Ti2TaWMo2Co2 [Pmm2], 2 + 2 superlattice by r2SCAN (remark: doubtful) => mean atomic volume 15.0 Å3/atom
Rb2Pb2AsBi [P3m1] by HSE06 => mean atomic volume 39.4 Å3/atom
Hf2AuAl [I4/mmm] by PET-OMat-S (machine-learned potential) => mean atomic volume 18.9 Å3/atom
MnPtNi2 [I-4m2] by r2SCAN (remark: not the ground state) => mean atomic volume 12.7 Å3/atom
MoPdCo2Ge2 [P4mm] by PBEsol => mean atomic volume 13.3 Å3/atom
Sc2C3N6 [C2/m] by PET-OMAD-S (machine-learned potential) => mean atomic volume 10.8 Å3/atom
FeCo2Ir2ZnGa2 [P4mm], 1 + 1 superlattice by r2SCAN => mean atomic volume 12.6 Å3/atom
Fe3Ni3C2 [P321], 1 + 1 superlattice by PBEsol => mean atomic volume 9.6 Å3/atom
chalcopyrite ZnSiAs2 [I-42d] by PBEsol => mean atomic volume 21.4 Å3/atom
CuAu-ordered CuInS2 by r2SCAN => mean atomic volume 21.2 Å3/atom [measured: CuInS2 (I-42d): volume 21.20 Å³/atom (diffraction)]
ordered InSb0.5As0.5 [P4/nmm], superlattice with 2/2 periodicity by r2SCAN => mean atomic volume 25.7 Å3/atom
Co8NiPd [Pmmm], superlattice with 1/1 periodicity by EAM (force field) => mean atomic volume 11.6 Å3/atom